DFT results

* TaWSi₄ (#12), (100) surface, 8.0 Å film: DFT-PBEsol vacuum work function 4.30 eV
* vanadium(IV) oxide(R), (100) surface, 9.1 Å film: DFT-PBEsol vacuum work function 5.75 eV; vs experiment: VO2 (P21/c): work function 4.81 eV
* Ge₂SiC (#156), (112̄0) surface, 5.2 Å film: DFT-PBEsol vacuum work function 4.78 eV
* CoNiCu, film, in (100) orientation,, about 12 Å thick ({0001} on the underlying hexagonal axes): DFT-PBEsol vacuum work function 5.31 eV
* alpha-Sr2CrO4 (I4/mmm), (001) surface, 12.7 Å film: DFT-PBE vacuum work function 2.66 eV
* TaNbS₄, free-standing 2D crystal: DFT (LDA) vacuum work function 6.27 eV
* hafnium(IV) telluride, free-standing 2D crystal: r²SCAN+rVV10 vacuum work function 4.78 eV
* Cu (Fm-3m), (111) surface, 8.3 Å film: DFT-PBEsol vacuum work function 4.89 eV; vs experiment: work function 4.9 eV (fcc, (111) face, STM local work function spectroscopy)
* Zr₃CN₂ (#164), (101̄0) surface, 11.3 Å film: DFT (LDA) vacuum work function 3.28 eV
* cobalt distannide (#140), (101) surface, 6.1 Å film: DFT (LDA) vacuum work function 4.51 eV
* Sb₄S₃Te₃, N incorporated on the S sublattice (N_S) (5-fold site) in a sheet, 1 in 6: DFT-PBE (remark: doubtful) vacuum work function 5.02 eV
* SnCuO₂, free-standing 2D crystal: DFT-PBE vacuum work function 5.15 eV
* TiTaGeSi₃ (#5), (100) surface, 6.3 Å film: AM05 vacuum work function 4.16 eV
* MoFe₂B₄ (#71), (001) surface, 12.5 Å film: DFT-r2SCAN (remark: doubtful) vacuum work function 4.37 eV
* FePtNi₂ (#47), (110) surface, 8.5 Å film: DFT-r2SCAN vacuum work function 5.08 eV
* molybdenum mononitride (#194), (112̄0) surface, 5.7 Å film: DFT (LDA) vacuum work function 4.69 eV; vs experiment: MoN (phase not stated): work function 5.33 eV (capacitor top electrode material)
* ZnNiTe₂ (#164), (101̄0) surface, 7.3 Å film: DFT-PBEsol vacuum work function 4.73 eV
* Sr4As2O, (100) film, about 7 Å thick (on the ordered crystal's own axes), with Ca for the outermost Sr: PBE+D3 vacuum work function 3.06 eV
* full-Heusler TiFe₂Sn, (110) surface, 8.4 Å film: DFT-r2SCAN (remark: doubtful) vacuum work function 4.38 eV
* FeB-type YNi (#62), (001) surface, 8.2 Å film: DFT-PBEsol vacuum work function 3.18 eV
* W₃Mo₂ (#12), (001) surface, 5.0 Å film: rev-vdW-DF2 vacuum work function 4.07 eV
* Fe₂Co₂PtNi (#123), (110) surface, 6.1 Å film: DFT-PBEsol vacuum work function 4.89 eV
* NiCuAl₂ (#123), (110) surface, 6.2 Å film: DFT-PBE vacuum work function 4.64 eV
* Cu₂NiSn (#63), (001) surface, 8.6 Å film: DFT-PBEsol vacuum work function 4.68 eV